Calculated properties

The (110) surface of Co2NiSi6 [Immm] (9.2 Å film) was studied in PBE, where its vacuum work function equals 5.14 eV.
Within vdW-DF-C09, a WTiO₄(010) slab [No. 65] (thickness t = 3.5 Å) is found to have a vacuum work function of 4.59 eV.
Within PBEsol, a paracostibite CoSbS(001) slab (thickness t = 11.5 Å) is found to have a vacuum work function of 4.64 eV.
an OsRuAs₄(110) slab [No. 10] (thickness t = 10.6 Å) was studied in PBE, where its vacuum work function equals 4.84 eV.
Within LDA, an In₂SbBi(010) slab [No. 11] (thickness t = 9.7 Å) is found to have a vacuum work function of 4.32 eV.
Within PBE, a thin (001)-oriented layer of TaSi₂ (with a thickness of about 8 Å) is found to have a vacuum work function of 4.12 eV.
Within r²SCAN, a CoCu₂(001) slab [No. 139] (thickness t = 22.0 Å) is found to have a vacuum work function of 4.54 eV.
Within PBE, a freestanding sheet of Ge₄H (Cl-terminated in place of the outermost H) is found to have a vacuum work function of 5.82 eV.
a Ge₃Si₂C(100) slab [No. 44] (thickness t = 7.3 Å) was studied in PW91, where its vacuum work function equals 4.72 eV.
Within PBE, a (001) film of MoPt2 (about 12 Å thick) is found to have a vacuum work function of 5.14 eV.
A freestanding sheet of CuSnS₂ [No. 99] (N = 5 layers) was studied in rev-vdW-DF2 (remark: doubtful), where its vacuum work function equals 5.76 eV.
an omega-phase Zr(0001) slab (thickness t = 8.3 Å) was studied in r²SCAN, where its vacuum work function equals 3.33 eV. In experiments on Zr (phase not stated), the work function is 4.12 eV (thermal work function, thermionic).
Within PBE, the (100) surface of RuNiSi4 [C2/m] (18.8 Å film) is found to have a vacuum work function of 4.99 eV.
The (0001) surface of corundum-type Ti2O3 [R-3c] (4.7 Å film) was studied in r²SCAN, where its vacuum work function equals 3.17 eV. Experimentally, Ti2O3 (R-3c) has a work function of 3.9 eV (single crystal, (10-12) face, UHV cleaved).
a TiFe(110) slab [No. 221] (thickness t = 10.3 Å) was studied in r²SCAN (remark: doubtful), where its vacuum work function equals 4.58 eV.
The (100) surface of W2Ni [I4/mmm] (8.0 Å film) was studied in RPBE, where its vacuum work function equals 4.01 eV.
a FeAl(110) slab [No. 221] (thickness t = 4.1 Å) was studied in PBE, where its vacuum work function equals 4.41 eV.
Within r²SCAN, the (111) surface of Au [Im-3m] (17.8 Å film) is found to have a vacuum work function of 4.97 eV. As measured, Au (Fm-3m) has a work function of 5.31 eV ((111) face).
A freestanding sheet of ordered TiSnS₂Te₁.₅Se₀.₅ was studied in PW91 (remark: doubtful), where its vacuum work function equals 5.56 eV.
a CoPdNi(112̄0) slab [No. 156] (thickness t = 6.5 Å) was studied in PBEsol, where its vacuum work function equals 4.63 eV.
an ordered RuP₀.₅As₀.₅(100) slab [No. 31] (thickness t = 8.0 Å) was studied in PBE, where its vacuum work function equals 4.80 eV.
a TiAl(110) slab [No. 47] (thickness t = 4.7 Å) was studied in AM05, where its vacuum work function equals 3.74 eV.
A thin (0001)-oriented layer of Co (with a thickness of about 12 Å) was studied in PBE, where its vacuum work function equals 4.71 eV.
Within PBEsol, a ScCu₃(100) slab [No. 139] (thickness t = 7.9 Å) is found to have a vacuum work function of 3.92 eV.
The (10-10) surface of WN [P63mc] (7.5 Å film) was studied in RPBE, where its vacuum work function equals 4.21 eV. When WN (phase not stated) is measured, the work function is 5 eV.
Within PBE, an Y₃Ag₂(100) slab [No. 127] (thickness t = 4.2 Å) is found to have a vacuum work function of 3.27 eV.
Within r2SCAN+SOC, a Pb₂CGe(112̄0) slab [No. 160] (thickness t = 6.6 Å) is found to have a vacuum work function of 4.17 eV.
a TiTaSi₄(010) slab [No. 38] (thickness t = 5.3 Å) was studied in PBEsol, where its vacuum work function equals 4.69 eV.
Within AM05, a Nb₂W₃(110) slab [No. 12] (thickness t = 8.5 Å) is found to have a vacuum work function of 3.83 eV.
Within PW91, the (001) surface of W2Mo [Fmmm] (13.4 Å film) is found to have a vacuum work function of 4.80 eV.
Within r²SCAN, a sheet of TaMoSe4 [Cm] (1 layer) is found to have a vacuum work function of 5.56 eV.
Within PBE+D3(BJ), a freestanding sheet of Sn₂H (Cl-terminated in place of the outermost H) (remark: doubtful) is found to have a vacuum work function of 6.28 eV.